Calculated properties

crystal, space group, system, functional, remark, result, measured
BaCd2P2, P-3m1, -0.5% biaxial strain in the (11-20) plane, DFT-PBE, without LO-TO splitting, highest zone-center phonon frequency 247 cm⁻¹, "unstrained BaCd2P2 (P-3m1): highest zone-centre phonon 262 cm⁻¹ (powder, Raman)"
Ta2O5, Pmmn, "+2.25% biaxial strain parallel to (001), zero out-of-plane strain", DFT-PBEsol, -, mean distance to the nearest neighbour 1.964 Å; shortest distance from Ta to its first shell of neighbours 1.934 Å; longest distance from Ta to its first shell of neighbours 2.244 Å, -
RhCo2, C2/m, -, PET-OMat-S (machine-learned potential), -, lowest optical phonon at the zone centre (negative if imaginary) 74.07 cm⁻¹, -
TiCd, Pm-3m, -, MACE-MPA-0 (machine-learned potential), -, formation energy 0.09 eV per atom, -
Cu, Fm-3m, -, CHGNet 0.3.0 (machine-learned potential), -, bulk modulus 171 GPa, bulk modulus 137.8 GPa
BiCu2InO4, P2/m, -, LAK, doubtful: it includes the strain energy of another functional's geometry, formation energy -1.27 eV per atom, -
ordered Cd0.5Zn0.5Se, P-4m2, "+3% biaxial strain parallel to (001), zero out-of-plane strain", HSE06@PBE, -, computed band gap 1.48 eV, "unstrained Cd0.5Zn0.5Se (alloy, F-43m): band gap 2.1 eV (experimental value quoted from Adachi's 2009 compilation)"
CrB-type CaSi, Cmcm, -2% strain applied along the [010] axis, DFT-PBE, -, longest distance from Ca to its first shell of neighbours 3.916 Å; mean transverse strain 0.456 %, -
NiCoO2, R-3m, in the unit cell of PtCoO2, DFT-PBE, doubtful, density of states within about 0.2 eV of the Fermi level 0.683 states/eV per atom; spin polarisation near the Fermi level -9.89 %, -
Sr2HgP2, Ibam, -, DFT-HSE06, -, computed band gap 1.04 eV, -
K2V5O13, I4mm, -, DFT-r2SCAN, -, net magnetic moment 0.05 μB per atom, -
AuCuSnBi, P3m1, -, rev-vdW-DF2, -, volume 23.2 Å³ per atom, -
In3PAsSb, Imm2, -, DFT-PBE, -, volume 30.5 Å³ per atom, -
Co2WTeO8, P2, -, r2SCAN+rVV10, -, largest spin moment on one atom 2.694 μB, -
NbWN2Cl2, Cm, -, PBE+D3(BJ), -, formation energy -0.57 eV per atom, -
Li2Co3NbO8, P63mc, +2.4% strain applied along the [11-20] axis, DFT-PBE, -, mean transverse strain -0.726 %, -
HfGe2SiO8, Cmmm, -, DFT-PBEsol, -, bulk modulus 236 GPa, -
TiO2, P6222, shear strain of +1.5% between the [1-100] and [11-20] directions, DFT-HSE06, -, computed smallest direct gap 5.159 eV, "unstrained TiO2 (anatase, I41/amd): smallest direct gap 3.5 eV"
ZrTiCo2Bi2, P-4m2, -, DFT-PBEsol, -, bulk modulus 135 GPa, -
L11 PtCo, R-3m, -, DFT-PBE, -, density 15.49 g/cm³; mean distance to the nearest neighbour 2.657 Å; lattice constant a 2.704 Å; lattice constant c 12.90 Å; mean distance from the Co site to its 12 nearest neighbours 2.681 Å, PtCo (P4/mmm): density 15.5 g/cm³ (permanent magnet grade)
NbRu3O8, Cmmm, -4.5% uniaxial strain along [100], revPBE, -, "density of states within about 0.4 eV of the Fermi level 0.592 states/eV per atom; energy relative to the unstrained cell 18.79 meV/atom; uniaxial stress, positive in tension -13.66 GPa", -
Au2GeS3, Cc, -, optB88-vdW, -, hole mass (harmonic mean over directions) 0.404 m_e, -
HfSi2O6, C222, -, HSE06@PBE, -, computed smallest direct gap 6.888 eV, -
CoNiAl2, P4/mmm, at a pressure of 8 GPa, DFT-r2SCAN, -, lowest optical phonon at the zone centre (negative if imaginary) 207.0 cm⁻¹, -
WTaSi4, Cmmm, -, DFT-PBEsol, -, density of states within about 0.2 eV of the Fermi level 0.235 states/eV per atom, -
MgTiO3, I4/mcm, -, SevenNet-0 (machine-learned potential), -, volume 10.7 Å³ per atom, MgTiO3 (R-3): volume 10.25 Å³/atom (diffraction)
rock-salt NaF, Fm-3m, +2% biaxial strain in the (001) plane, DFT-r2SCAN, -, density 2.823 g/cm³; mean distance to the nearest neighbour 2.272 Å; shortest distance from Na to its first shell of neighbours 2.272 Å; longest distance from Na to its first shell of neighbours 2.331 Å; strain normal to the (001) plane -0.595 %, "unstrained NaF (NaCl structure, Fm-3m): density 2.802 g/cm³"
CoBi2MnO6, C2/c, -, PBE+U, -, lattice constant a 9.628 Å; lattice constant b 5.500 Å; lattice constant c 9.744 Å; β of the conventional cell 108.1 °, -
SrZrC4, C2/m, -, SevenNet-0 (machine-learned potential), -, shear modulus (Hill average) 29.63 GPa; Young's modulus (Hill average) 80.79 GPa; Poisson's ratio (Hill average) 0.363; longitudinal speed of sound in a polycrystal 5.598 km/s; transverse speed of sound in a polycrystal 2.595 km/s; elastic Debye temperature 358.7 K, -
Pt2Pd2GeSi3, Pm, under biaxial strain of -0.5% in the (001) plane, PET-OMAD-S (machine-learned potential), -, "energy relative to the unstrained cell 0.516 meV/atom; mean in-plane stress, positive in tension -1.095 GPa", -
SnSi4C5, Imm2, +0.5% biaxial strain in the (001) plane, mBJ, doubtful, mean electron effective mass 0.33 electron masses, -
ordered AlP0.25As0.75, P3m1, -, PET-OMat-S (machine-learned potential), -, elastic constant C44 35.00 GPa; Poisson's ratio (Hill average) 0.249; Vickers hardness (empirical estimate) 6.250 GPa; longitudinal speed of sound in a polycrystal 6.121 km/s; transverse speed of sound in a polycrystal 3.539 km/s; elastic Debye temperature 412.2 K, -